Calculated properties

We ran PBE on ordered TiSi0.5Ge0.5 (P2/m) (-2.4% strain applied along the [100] axis) and found that its volume is 15.2 Å³ per atom.
We ran PW91 on wurtzite aluminum phosphide (P63mc) and found that its volume is 21.2 Å³ per atom.
We ran r2SCAN on TiW2NbC4 (Pmm2) (at 15 GPa) and found that its volume is 10.4 Å³ per atom.
We ran PET-OMat-S+D3(BJ) (machine-learned potential) on InGa3Se3S (P3m1) and found that its volume is 24.8 Å³ per atom.
In experiments on BiSBr (Pnma), the volume is 26.00 Å³/atom (diffraction). When demicheleite-(Br) (BiSBr) (Pnma) is calculated with PET-OMAD-S+D3(BJ) (machine-learned potential), the volume is 24.8 Å³ per atom.
We ran r2SCAN on PbSn4Te5 (I4/mmm) (biaxially strained by +3% in the (100) plane) and found that its volume is 34.3 Å³ per atom.
We ran GFN1-xTB (tight binding) on Si2CGe (Pmn21) (remark: doubtful: it relaxed to a cell whose proportions differ from the given one's by over 8%) and found that its volume is 16.3 Å³ per atom.
As measured, unstrained PtAl2 (Fm-3m) has a volume of 17.20 Å³/atom (diffraction). When platinum dialuminide (I4/mmm) (biaxially strained by -2% in the (001) plane) is calculated with PW91, the volume is 15.0 Å³ per atom.
We ran MACE-MPA-0 (machine-learned potential) on Fe2HfSi2 (Pbcm) (-1.5% biaxial strain in the (100) plane) and found that its volume is 12.5 Å³ per atom.
When TiNbMo2 (Fm-3m) is calculated with r2SCAN+rVV10, the volume is 16.2 Å³ per atom.
We ran SevenNet-0 (machine-learned potential) on Sr2TiNbSe6 (P4/mmm) and found that its volume is 26.6 Å³ per atom.
When MgZn2O3 (Imm2) (-2% uniaxial strain along [010]) is calculated with PBE, the volume is 12.2 Å³ per atom.
When unstrained InN (P63mc) is measured, the volume is 15.39 Å³/atom (diffraction). We ran PBEsol on rock salt indium nitride (+1.5% strain applied along the [001] axis) and found that its volume is 12.6 Å³ per atom.
We ran r2SCAN on Cu2ZnTiS4 (I-4) and found that its volume is 18.8 Å³ per atom.
We ran MACE-MPA-0 (machine-learned potential) on CuOsCa2O6 (Fm-3m) and found that its volume is 12.3 Å³ per atom.
We ran PBEsol on InTlBi2 (P3m1) (under an applied pressure of 3 GPa) and found that its volume is 36.3 Å³ per atom.
When SrCo2O3 (Cmmm) is calculated with CHGNet 0.3.0 (machine-learned potential) (remark: doubtful: it relaxed to a cell whose proportions differ from the given one's by over 8%), the volume is 13.8 Å³ per atom.
We ran PET-OMat-S (machine-learned potential) on LiMg14Ti (Amm2) and found that its volume is 22.1 Å³ per atom.
We ran r2SCAN on Ag2NiSn (Pm) (biaxially strained by +2.25% in the (001) plane) and found that its volume is 17.1 Å³ per atom.
In the lab, NbGa3 (I4/mmm) shows a volume of 15.69 Å³/atom (diffraction). We ran PET-MAD-S 1.6 (machine-learned potential) on D022 NbGa3 and found that its volume is 15.7 Å³ per atom.
When HfSnO4 (Cm) is calculated with MACE-MPA-0 (machine-learned potential), the volume is 14.6 Å³ per atom.
As measured, SnO2 (P42/mnm) has a volume of 11.92 Å³/atom (diffraction). When tin dioxide (P3121) is calculated with PBEsol, the volume is 16.5 Å³ per atom.
In the lab, unstrained CaTiO3 (Pnma) shows a volume of 11.18 Å³/atom (diffraction). We ran r2SCAN on orthorhombic CaTiO3 (Pnma) (-1% biaxial strain in the (001) plane) and found that its volume is 11.1 Å³ per atom.
We ran PBE on HfTiCoSi2 (I-4m2) and found that its volume is 15.2 Å³ per atom.